hexagonal niobium diboride by GGA-PBEsol -> a-axis length 3.094 Å, c-axis lattice parameter 3.292 Å, density 6.967 g/cm3, mean nearest-neighbour distance 2.001 Å; vs experiment: a = 3.089, c = 3.303 Å (AlB2 type (C32), ideal composition, X-ray diffraction), density 6.9 g/cm³
hcp osmium, at a pressure of 3 GPa by GGA-PBEsol -> a-axis length 2.722 Å, c-axis lattice parameter 4.301 Å, density 22.89 g/cm3, mean nearest-neighbour distance 2.664 Å, shortest Os nearest-neighbour distance 2.664 Å, largest Os–ligand distance in the first coordination shell 2.722 Å; vs experiment: Os (P63/mmc) at ambient pressure: density 22.61 g/cm³ (wrought metal); Os (hcp, P63/mmc) at ambient pressure: a = 2.734, c = 4.32 Å
alpha-lithium aluminate (R-3m) by GGA-PBEsol -> a-axis length 2.803 Å, c-axis lattice parameter 14.19 Å, density 3.401 g/cm3, mean nearest-neighbour distance 1.962 Å, Al–neighbour distance averaged over the 6 closest atoms 1.915 Å; vs experiment: a = 2.799, c = 14.18 Å (α), density 3.4 g/cm³ (α, theoretical density)
hexagonal hafnium diboride, -1.6% axial strain in the [0001] direction by GGA-PBEsol -> a-axis length 3.137 Å, c-axis lattice parameter 3.393 Å, density 11.49 g/cm3, mean nearest-neighbour distance 2.035 Å, shortest B nearest-neighbour distance 1.811 Å, largest B–ligand distance in the first coordination shell 1.811 Å; vs experiment: unstrained HfB2 (P6/mmm): density 11.19 g/cm³; unstrained HfB2 (ZrB2 type, hexagonal, P6/mmm): a = 3.141, c = 3.47 Å (X-ray diffraction)
B1 barium sulfide by GGA-PBEsol -> a-axis length 6.331 Å, density 4.434 g/cm3, mean nearest-neighbour distance 3.166 Å; vs experiment: a = 6.39 Å (rock salt), density 4.25 g/cm³
hexagonal LiO (P63/mmc), +3% biaxial strain in the (11-20) plane by GGA-PBEsol -> a-axis length 3.186 Å, c-axis lattice parameter 7.785 Å, density 2.276 g/cm3, mean nearest-neighbour distance 1.793 Å, shortest Li nearest-neighbour distance 1.969 Å, largest Li–ligand distance in the first coordination shell 2.241 Å; vs experiment: unstrained LiO (P63/mmc): density 2.3 g/cm³; unstrained LiO (P63/mmc): a = 3.164, c = 7.724 Å (diffraction)
α-titanium (P6₃/mmc), at a pressure of 3 GPa by GGA-PBEsol -> a-axis length 2.878 Å, c-axis lattice parameter 4.551 Å, density 4.869 g/cm3, mean nearest-neighbour distance 2.818 Å, shortest Ti nearest-neighbour distance 2.818 Å, largest Ti–ligand distance in the first coordination shell 2.878 Å; vs experiment: Ti (hex, P63/mmc) at ambient pressure: density 4.51 g/cm³; Ti (α, hP2, P63/mmc) at ambient pressure: a = 2.95, c = 4.684 Å (298 K)
HfTaN₂ (P-6m2) by GGA-PBEsol -> a-axis length 3.017 Å, c-axis lattice parameter 5.519 Å, density 14.79 g/cm3, mean nearest-neighbour distance 2.207 Å
W₂GeSi₃ (P4mm) by GGA-PBEsol -> a-axis length 3.228 Å, c-axis lattice parameter 7.913 Å, density 10.56 g/cm3, mean nearest-neighbour distance 2.596 Å
Ti₂NbVN₄ (Cmmm) by r²SCAN -> a-axis length 5.995 Å, length of lattice vector b 8.512 Å, c-axis lattice parameter 3.007 Å, density 6.397 g/cm3, mean nearest-neighbour distance 2.104 Å
fcc calcium, +1% equibiaxial strain in (111) by GGA-PBEsol -> a-axis length 5.482 Å, density 1.616 g/cm3, mean nearest-neighbour distance 3.856 Å, shortest Ca nearest-neighbour distance 3.856 Å, largest Ca–ligand distance in the first coordination shell 3.896 Å, lattice strain Δd/d0 of the (111) planes -0.566 %; vs experiment: unstrained Ca (cubic, Fm-3m): density 1.54 g/cm³; unstrained Ca (fcc, Fm-3m): a = 5.582 Å
NaCl-type calcium selenide by GGA-PBEsol -> a-axis length 5.876 Å, density 3.897 g/cm3, mean nearest-neighbour distance 2.938 Å, Se–neighbour distance averaged over the 6 closest atoms 2.938 Å; vs experiment: a = 5.91 Å (host lattice for dilute Eu2+ doping), density 3.806 g/cm³
YPtSb (F-43m), at 1 GPa by GGA-PBEsol -> a-axis length 6.510 Å, density 9.770 g/cm3, mean nearest-neighbour distance 2.819 Å, shortest Y nearest-neighbour distance 2.819 Å, largest Y–ligand distance in the first coordination shell 2.819 Å, dilatation ΔV/V -0.870 %; vs experiment: YPtSb (MgAgAs type, F-43m) at ambient pressure: a = 6.538 Å
HgTe (mercury telluride) (F-43m) by GGA-PBEsol -> a-axis length 6.517 Å, density 7.874 g/cm3, mean nearest-neighbour distance 2.822 Å, Te–neighbour distance averaged over the 4 closest atoms 2.822 Å; vs experiment: a = 6.461 Å (zinc-blende), density 8.09 g/cm³ (coloradoite, calculated from X-ray cell)
B1 rubidium bromide by GGA-PBEsol -> a-axis length 6.844 Å, density 3.427 g/cm3, mean nearest-neighbour distance 3.422 Å, Br–neighbour distance averaged over the 6 closest atoms 3.422 Å; vs experiment: a = 6.88 Å (rock salt), density 3.359 g/cm³ (rock salt, single crystal, 295 K, X-ray density)
antifluorite sodium telluride, at a pressure of 4 GPa by GGA-PBEsol -> a-axis length 6.912 Å, density 3.492 g/cm3, mean nearest-neighbour distance 2.993 Å, shortest Te nearest-neighbour distance 2.993 Å, largest Te–ligand distance in the first coordination shell 2.993 Å, dilatation ΔV/V -13.52 %; vs experiment: Na2Te (Fm-3m) at ambient pressure: density 2.9 g/cm³; Na2Te (fluorite, Fm-3m) at ambient pressure: a = 7.31 Å (X-ray diffraction)
hexagonal diamond Si (P63/mmc) by GGA-PBEsol -> a-axis length 3.825 Å, c-axis lattice parameter 6.321 Å, density 2.330 g/cm3, mean nearest-neighbour distance 2.347 Å; vs experiment: a = 3.8, c = 6.28 Å (δ, hP4, metastable, decompressed from β-Si); Si (phase not stated): density 2.33 g/cm³ (77 K)
AlBN₂ (P-4m2) by GGA-PBEsol -> a-axis length 2.796 Å, c-axis lattice parameter 4.126 Å, density 3.389 g/cm3, mean nearest-neighbour distance 1.693 Å
antifluorite sodium oxide, at a pressure of 5 GPa by GGA-PBEsol -> a-axis length 5.375 Å, density 2.651 g/cm3, mean nearest-neighbour distance 2.327 Å, shortest Na nearest-neighbour distance 2.327 Å, largest Na–ligand distance in the first coordination shell 2.327 Å, dilatation ΔV/V -8.138 %; vs experiment: Na2O (Fm-3m) at ambient pressure: density 2.36 g/cm³; Na2O (fluorite, Fm-3m) at ambient pressure: a = 5.55 Å (X-ray diffraction)
ScGaN₂ (R-3m), at a pressure of 4 GPa by GGA-PBEsol -> a-axis length 3.091 Å, c-axis lattice parameter 14.68 Å, density 5.851 g/cm3, mean nearest-neighbour distance 2.151 Å, shortest Sc nearest-neighbour distance 2.191 Å, largest Sc–ligand distance in the first coordination shell 2.191 Å
kotulskite (PdTe) (P63/mmc), -0.75% biaxial strain in the (0001) plane by GGA-PBEsol -> a-axis length 4.128 Å, c-axis lattice parameter 5.655 Å, density 9.310 g/cm3, mean nearest-neighbour distance 2.771 Å, shortest Te nearest-neighbour distance 2.771 Å, largest Te–ligand distance in the first coordination shell 2.771 Å; vs experiment: unstrained PdTe (NiAs type, P63/mmc): a = 4.14 Å; unstrained PdTe (kotulskite, nickeline type, P63/mmc): density 9.18 g/cm³
AlB2-type YB2 (P6/mmm), +1% uniaxial strain along [11-20] by GGA-PBEsol -> a-axis length 3.280 Å, c-axis lattice parameter 3.815 Å, density 5.137 g/cm3, mean nearest-neighbour distance 2.150 Å, shortest B nearest-neighbour distance 1.882 Å, largest B–ligand distance in the first coordination shell 1.907 Å; vs experiment: unstrained YB2 (AlB2 type, P6/mmm): a = 3.3 Å, density 5.07 g/cm³ (X-ray density)
zinc-blende CdTe (F-43m) by GGA-PBEsol -> a-axis length 6.493 Å, density 5.825 g/cm3, mean nearest-neighbour distance 2.811 Å, Te–neighbour distance averaged over the 4 closest atoms 2.811 Å; vs experiment: a = 6.481 Å (zincblende, 300 K), density 5.87 g/cm³ (cubic, 300 K)
Ge₃Si (P-4m2), -1.5% equibiaxial strain in (001) by r²SCAN -> a-axis length 3.908 Å, c-axis lattice parameter 5.660 Å, density 4.724 g/cm3, mean nearest-neighbour distance 2.403 Å, shortest Ge nearest-neighbour distance 2.394 Å, largest Ge–ligand distance in the first coordination shell 2.432 Å
rock-salt SrSe (Fm-3m) by GGA-PBEsol -> a-axis length 6.206 Å, density 4.630 g/cm3, mean nearest-neighbour distance 3.103 Å, Se–neighbour distance averaged over the 6 closest atoms 3.103 Å; vs experiment: a = 6.243 Å (NaCl type, 298 K), density 4.54 g/cm³
HfTaC₂ (P4/nmm) by GGA-PBEsol -> a-axis length 3.195 Å, c-axis lattice parameter 9.032 Å, density 13.81 g/cm3, mean nearest-neighbour distance 2.222 Å; vs experiment: Ta0.5Hf0.5C (alloy, rock salt, Fm-3m): density 13.6 g/cm³ (X-ray diffraction)
3R-copper gallium oxide by r²SCAN -> a-axis length 2.974 Å, c-axis lattice parameter 17.20 Å, density 6.252 g/cm3, mean nearest-neighbour distance 1.890 Å, Ga–neighbour distance averaged over the 6 closest atoms 1.992 Å; vs experiment: a = 2.98, c = 17.1 Å (delafossite), density 6.034 g/cm³ (X-ray)
nickeline (NiAs) (P63/mmc), +2% biaxial strain in the (0001) plane by GGA-PBEsol -> a-axis length 3.672 Å, c-axis lattice parameter 4.854 Å, density 7.827 g/cm3, mean nearest-neighbour distance 2.435 Å, shortest Ni nearest-neighbour distance 2.427 Å, largest Ni–ligand distance in the first coordination shell 2.443 Å; vs experiment: unstrained NiAs (NiAs type, P63/mmc): a = 3.61, c = 5.03 Å (composition may deviate from nominal); unstrained NiAs (niccolite, P63/mmc): density 7.784 g/cm³ (specific gravity)
C54-titanium disilicide, -0.75% axial strain in the [010] direction by GGA-PBEsol -> a-axis length 4.761 Å, length of lattice vector b 8.116 Å, c-axis lattice parameter 8.509 Å, density 4.204 g/cm3, mean nearest-neighbour distance 2.523 Å, shortest Si nearest-neighbour distance 2.516 Å; vs experiment: TiSi2 (Fddd): a = 4.8, b = 8.27, c = 8.55 Å (quoted from Rosenkranz and Frommeyer, on the paper's own axes); unstrained TiSi2 (C54, Fddd): density 4.04 g/cm³
zinc-blende cadmium sulfide (F-43m) by GGA-PBEsol -> a-axis length 5.823 Å, density 4.860 g/cm3, mean nearest-neighbour distance 2.522 Å, shortest Cd nearest-neighbour distance 2.522 Å, largest Cd–ligand distance in the first coordination shell 2.522 Å; vs experiment: a = 5.82 Å (zincblende, 300 K), density 4.87 g/cm³ (β, zincblende)
rhombohedral sodium azide by GGA-PBEsol -> a-axis length 3.643 Å, c-axis lattice parameter 15.28 Å, density 1.843 g/cm3, mean nearest-neighbour distance 1.513 Å; vs experiment: a = 3.646, c = 15.214 Å (F5_1, trigonal), density 1.846 g/cm³ (F5_1, trigonal)
LaCu₂ (P6/mmm), +0.8% axial strain in the [0001] direction by GGA-PBEsol -> a-axis length 4.264 Å, c-axis lattice parameter 3.780 Å, density 7.421 g/cm3, mean nearest-neighbour distance 2.676 Å, shortest Cu nearest-neighbour distance 2.462 Å, largest Cu–ligand distance in the first coordination shell 2.462 Å; vs experiment: unstrained LaCu2 (P6/mmm): a = 4.346, c = 3.82 Å (300 K, powder X-ray diffraction)